Hg₃WN₄ (No. 121), under uniaxial strain of -2% in the [001] direction
functional: MACE-MPA-0 (machine-learned potential)
E(ε) − E(0): 1.022 meV/atom
σ (uniaxial, tension positive): -0.993 GPa

Pd₆AuPt (No. 123)
functional: PET-MAD-S 1.6 (machine-learned potential)
GH: 39.04 GPa
VRH Young's modulus: 108.7 GPa
elastic tensor component C11: 196.2 GPa
elastic tensor component C12: 152.7 GPa
elastic tensor component C13: 153.3 GPa
elastic tensor component C33: 201.9 GPa

Pb₃MnBi₂O₉ (No. 164)
functional: r2SCAN
net magnetization: 0.2 μB/atom

SrHfP₂O₈ (No. 147)
functional: PBEsol
remark: without LO-TO splitting
top zone-centre optical mode: 1181 cm⁻¹

UPdAs₂ (No. 129)
functional: HSE06
remark: doubtful
E_f: -1.0 eV/atom

C8H6CrO4 (P-1)
functional: r²SCAN+rVV10
unit-cell edge length a: 6.265 angstrom
unit cell dimension b: 6.576 angstrom
length of lattice vector c: 10.79 angstrom
crystal density: 1.748 g/cm3
mean nearest-neighbor separation: 1.151 angstrom
experimental value: a = 6.401, b = 6.767, c = 11.064 Å (single crystal, 137 K, single-crystal X-ray diffraction, on the paper's own axes)

C₈H₈N₂O₂ (No. 15), at 3 gigapascals
functional: BLYP+D3(BJ)
CBM effective mass: 1.67 mₑ

Y₂TaCo₂ (No. 71)
functional: SevenNet-0 (machine-learned potential)
volume: 19 Å³ per atom